Calculated properties

[GFN1-xTB (tight binding)] In₆P₄SbAs [Cm, no. 8]: atomic volume = 28 A^3/atom
[rVV10] Ge₄S₂SeTe [Pm, no. 6]: atomic volume = 25 A^3/atom
[PET-OMAD-S (machine-learned potential)] In₂GaAlAs₄ [Cm, no. 8]: atomic volume = 25 A^3/atom
[MEAM (force field)] D03 Fe₃Ni: atomic volume = 12 A^3/atom
[GGA-PBEsol] Si3C2Ge [C2221]: atomic volume = 13 A^3/atom
[GGA-PBEsol] FeCo [Pm-3m]: atomic volume = 11 A^3/atom; vs expt.: volume 11.66 Å³/atom (diffraction)
[PET-OMat-S (machine-learned potential)] HfWN₂ [P6̄, no. 174]: atomic volume = 12 A^3/atom
[MACE-MPA-0 (machine-learned potential)] Ga₄Te₃SSe₂ [P1, no. 1]: atomic volume = 29 A^3/atom
[GGA-PBE] ullmannite-type PdSbS [P2₁3, no. 198]: atomic volume = 21 A^3/atom
[MACE-MPA-0 (machine-learned potential)] Ti₄Mo₃WC₄N₄ [P3m1, no. 156]: atomic volume = 10 A^3/atom
[GGA-PBEsol] InAlO3 [P63/mmc]: atomic volume = 11 A^3/atom
[GGA-PBEsol] LiAlO2 [P41212]: atomic volume = 10 A^3/atom; vs expt.: volume 10.43 Å³/atom (345 K, diffraction)